r²SCAN+U+rVV10 gives LiTi2Cl6 (P-1) a formation energy from the elements of -1.91 eV per atom. r²SCAN+U gives Mn2FeO6 (P-42_1m) a theoretical bandgap energy of 0.41 eV. LDA predicts that KNi3P2 (P-3m1) has a formation energy from the elements of -0.54 eV per atom. r²SCAN+rVV10 gives PdSeS (P21) a theoretical bandgap energy of 0.64 eV. As measured, PdSeS (alloy, Pbca) has a band gap of 0.65 eV. PBE gives RbEuCl3 (Pnma) a maximum magnetic moment on an individual atom of 6.84 Bohr magnetons, a magnetisation μ0M of 0.48 T and an energy of the lowest non-ferromagnetic order relative to the ferromagnetic state of 1 meV per magnetic atom. the Bethe-Salpeter equation (on r²SCAN's bands) gives CsAlI4 (I-4) (gap: HSE06) a lowest singlet exciton binding energy from the Bethe–Salpeter equation of 1.335 eV, a first bright exciton energy above S1 of 335 meV, a total oscillator strength of the lowest bright exciton of 0.46 per nm³, a lowest bright exciton oscillator strength for optimally polarised light of 1.4 per nm³ and an E(S1) − E(T1) of 281.6 meV. r²SCANh predicts that LiLu5Ti2O12 (P21/c) has a theoretical bandgap energy of 4.77 eV. r²SCAN predicts that tungsten tetrachloride (Fdd2) has a ρ_calc of 4.39 g cm⁻³, a decomposition energy (negative if stable) of 100 meV per atom and an E_coh per atom of 3.58 eV per atom. Experiment gives WCl4 (C2/m) a density of 4.62 g/cm³ (288 to 298 K) and a cohesive energy of 3.76 eV per atom (heats of formation). HSE06 predicts that BaCdI4 (I4_1/a) has a theoretical bandgap energy of 3.52 eV. PET-MAD, harmonic (on a structure that the potential relaxed and DFT didn't) predicts that Tl2HgSe4 (Cmc2_1) has a MLIP-predicted lowest ω_opt(Γ) (< 0 if imaginary) of 21 cm⁻¹, a maximum phonon frequency at Γ from a machine-learned interatomic potential (no NAC) of 182 cm⁻¹, a lowest cell-doubling zone-boundary phonon frequency (MLIP, imaginary modes shown as negative) of 18 cm⁻¹, a most negative phonon frequency (MLIP, 0 if no imaginary modes) of 0 cm⁻¹, a maximum phonon frequency (machine-learning potential) of 187 cm⁻¹ and a ⟨ωph⟩ (ML potential) of 106 cm⁻¹. PBEsol+DMFT at 600 K with a fixed double counting, paramagnetic predicts that Sc6Co6Ni16Al (Fm-3m) (double counting: fixed, kelvin: 600) has a DMFT spectral gap in the paramagnetic state of 0.0 eV, a ratio of the DMFT effective mass to the band mass of 2.0, a linear specific-heat coefficient γ (DMFT, per f.u.) of 171.0 mJ/(mol K²), a largest long-lived local moment along one axis in paramagnetic DMFT of 0.8 Bohr magnetons and a largest equal-time local moment ⟨m_z²⟩^(1/2) from dynamical mean-field theory (DMFT) of 1.56 Bohr magnetons. PBEsol gives ReO3Br (Cm) (compare: mixture) a V0 (PBEsol) of 22.37 Å3/atom and an E_f (PBEsol) of -1.223 eV per atom.